First-principles data

| Formula | Symmetry | System | Functional | Remark | Work function [eV] | lab value |
|---|---|---|---|---|---|---|
| tetragonal Pd2SrGe2 | I4/mmm, no. 139 | (100) face, 4.4 Å thick film | DFT (r2SCAN) | - | 3.66 | - |
| pyrite-type palladium diselenide | - | (001) face, 9.3 Å thick film | DFT (PBE) | - | 4.81 | PdSe2 (puckered pentagonal layered, Pbca): work function = 4.88 eV (film, 20 layers, Kelvin probe force microscopy) |
| Ga3AsSb2 | P3m1 | (11-20) surface, 6.3 Å film | DFT (PBEsol) | - | 4.74 | - |
| L10 NiPt | - | (110) face, 9.5 Å thick film | DFT (PBEsol) | - | 5.47 | - |
| 4H-metallic silver | - | (0001) face, 7.1 Å thick film | MS2 | - | 4.49 | Ag (Fm-3m): work function = 4.3 eV (approximate) |
| orthorhombic Pd2CoMn | Pmmm, no. 47 | (110) face, 8.9 Å thick film | revPBE | - | 4.52 | - |
| orthorhombic WTaN2 | Pmn2_1, no. 31 | (100) face, 6.1 Å thick film | DFT (PBEsol) | - | 4.14 | - |
| rhombohedral dititanium carbide (Ti2C) | R-3m, no. 166 | (11-20) face, 7.6 Å thick film | DFT-LDA | - | 3.35 | - |
| monoclinic ZrHfN2 | C2/m, no. 12 | (010) face, 6.4 Å thick film | DFT (r2SCAN) | - | 3.92 | - |
| Fe2CoNiB2 | Fmm2 | (110) surface, 3.6 Å film | DFT (PBE) | - | 4.23 | - |
| hexagonal close-packed lutecium | - | (0001) face, 10.7 Å thick film | DFT (PBEsol) | - | 3.45 | Lu (hcp, P63/mmc): work function = 3.3 eV |
| tetragonal Cu2Ni | I4/mmm, no. 139 | (001) face, 5.3 Å thick film | DFT (PBE) | - | 4.65 | - |
| tetragonal ScYN2 | P4/mmm, no. 123 | (110) face, 9.4 Å thick film | DFT-LDA | - | 3.53 | - |
| orthorhombic VScTe10 | Amm2, no. 38 | free-standing 2D crystal, 2-layer | PBE+D3(BJ) | doubtful | 4.80 | - |
| monoclinic MoW2Si6 | C2/m, no. 12 | (100) face, 7.8 Å thick film | DFT (PBEsol) | - | 4.54 | - |
| monoclinic AlIn4N5 | C2/m, no. 12 | (110) face, 12.1 Å thick film | PBE+D3(BJ) | - | 4.66 | - |
| o-zirconium ruthenium phosphide | - | (010) face, 7.7 Å thick film | DFT (r2SCAN) | - | 4.06 | - |
| Hf3S5Se | - | As replacing S (site 1 of 2) in a sheet, 20% As doping | DFT-LDA | doubtful | 6.38 | - |
| trigonal Ti2HfN3 | P-3m1, no. 164 | (10-10) face, 10.6 Å thick film | DFT (PBEsol) | - | 4.09 | - |
| tetragonal titanium diantimonide (TiSb2) | I4/mcm, no. 140 | (101) face, 6.5 Å thick film | DFT-LDA | - | 4.45 | - |
| rhombohedral carbon (C) | R-3m, no. 166 | free-standing 2D crystal, 1-layer | rev-vdW-DF2 | doubtful | 4.39 | C (graphene): work function = 4.5 eV (monolayer, undoped) |
| CrB-type calcium monosilicide | Cmcm, no. 63 | (100) face, 11.2 Å thick film | DFT (PBEsol) | - | 3.54 | - |
| tetragonal Y3LaP4 | I4/mmm, no. 139 | (100) face, 5.8 Å thick film | DFT (PBE) | - | 3.70 | - |
| B2 AgLi | - | (110) face, 9.0 Å thick film | rSCAN | - | 3.64 | - |
| monoclinic Al2Ga3AsSb4 | Cm, no. 8 | (010) face, 6.4 Å thick film | rev-vdW-DF2 | - | 4.82 | - |
| HfSeTe | - | P replacing Se in a sheet, doped with 8.33% phosphorus, biaxially strained in-plane by +2.4% | PW91 | doubtful | 5.49 | - |
| orthorhombic NiTiSi2 | Pmn2_1, no. 31 | (100) face, 7.6 Å thick film | r2SCAN+rVV10 | - | 4.39 | - |
| tetragonal MoTaN | P4/nmm, no. 129 | (100) face, 6.2 Å thick film | DFT (PBE) | - | 3.86 | - |
| WNbTe3S | - | free-standing 2D crystal | DFT (PBEsol) | doubtful | 4.74 | - |
| NbH | - | (001) film, about 8 Å thick, with Br for the outermost H | revPBE | - | 3.62 | - |
| Li3As | Pm-3m | (111) surface, 11.4 Å film | DFT (r2SCAN) | - | 3.82 | - |
| tetragonal HgCuZr4 | P4/mmm, no. 123 | (101) face, 12.4 Å thick film | DFT (PBE) | - | 3.34 | - |